Simulation summary

crystal  symmetry  case  functional  volume [Å³/atom]  measured
chalcopyrite AgInSe2  -  -1.5% uniaxial deformation along [110]  GGA-PBEsol  27  unstrained AgInSe2 (I-42d): volume = 27.27 Å³/atom (diffraction)
ZrRu4Al3  P4/mmm  -  LDA  14  -
V2B3  Cmcm  -  GGA-PBEsol  8  volume = 8.41 Å³/atom (diffraction)
YHBrI  P63mc  under 1 GPa  HSE06+D3  24  -
K2NaH2F  Cmcm  -  r2SCAN+D4  18  -
Sr2Ca2SbBiO  I4mm  -2% uniaxial deformation along [001]  r2SCAN+D4+SOC  28  -
MgHfN2  R-3m  -1.5% uniaxial deformation along [0001]  LDA  11  -
RbCsPtC2  P3m1  -  TM  27  -
Ti2CuGe  P4/mmm  -1% biaxial strain in the (001) plane  GGA-PBEsol  14  -
CsAg2Cl3  Immm  -  r²SCAN  28  -
NiAu7  Fm-3m  -  LDA  16  -
CdAs2  I4122  -1% biaxial strain parallel to (001)  PET-MAD-S 1.6 (machine-learned potential)  25  -
Sc2ZnIn  P4/mmm  -  r²SCAN  20  -
Au3SF2  Immm  -  r2SCAN+D3(BJ)-ATM  17  -
Ni7Cu  Fm-3m  -  HSE  11  -
LaYIn2S6  Pmn21  -  LDA  22  -